First-principles data

With PBEsol, we obtain for H4CrO2Cl2 (C2/m) (parallel spins) a largest local spin magnetic moment μ_spin of 3.615 μB.
Calculations on W3MoSe7Te (P3m1) with GFN1-xTB (tight binding) yield a Hill shear modulus of 43.02 GPa, a Hill Young's modulus EH of 103.3 GPa, an elastic stiffness c11 of 176.5 GPa, an elastic stiffness c12 of 15.62 GPa and an elastic stiffness c13 of 15.02 GPa.
With r2SCAN, we obtain for AlCuCo (P3m1) an electronic DOS in a window of about ±0.2 eV centered on the Fermi energy of 0.465 states/eV per atom, a spin polarization ratio near the Fermi energy of -29.83 %, a Hill shear modulus of 75.64 GPa, a Hill Young's modulus EH of 193.1 GPa, an elastic stiffness c11 of 252.9 GPa and an elastic stiffness c12 of 92.17 GPa.
With r2SCAN, we obtain for CaSn2S3 (P-3m1) (at 4.5 GPa) a theoretical band gap of 0.49 eV.
Calculations on zircon-type VScO4 (+3% equibiaxial strain in (110)) with B1WC yield a theoretical lowest direct bandgap of 3.965 eV. As measured, unstrained VScO4 (I41/amd) has an optical gap of 3.49 eV (77 K, lowest band of the luminescence excitation spectrum).
With r2SCAN, we obtain for HgCu2GeSeTe3 (Cm) (-1.2% equibiaxial strain in (001)) an electronic DOS in a window of about ±0.2 eV centered on the Fermi energy of 0.054 states/eV per atom, an elastic strain energy of 1.588 meV atom⁻¹ and a mean biaxial stress (tension positive) of -0.756 GPa.
With HSE06, we obtain for CsCuBr2 (P4/nmm) a heat of formation of -1.24 eV/atom.
Calculations on MnCdTe2 (Cm) ((001)-plane biaxial strain: +2%, cell clamped out of plane) with LDA yield a largest local spin magnetic moment μ_spin of 4.682 μB.
With LDA, we obtain for PbPd2Dy (Fm-3m) a theoretical band gap of 0.00 eV.
With MACE-MPA-0 (machine-learned potential), we obtain for AlTl2MgCa (I-4m2) an elastic stiffness c44 of 9.46 GPa and an isotropic Poisson ratio (VRH) of 0.416.
Calculations on WTi2Zr (P4/mmm) with WC yield an atomic volume of 17.5 Å³ per atom.
With r2SCAN, we obtain for L12 Cu3Ag (Pm-3m) (remark: doubtful: the k-mesh, or the interpolation on it, may be too coarse) an electronic DOS in a window of about ±0.2 eV centered on the Fermi energy of 0.326 states/eV per atom and an avg. Fermi velocity vF of 9.343 10⁵ m/s.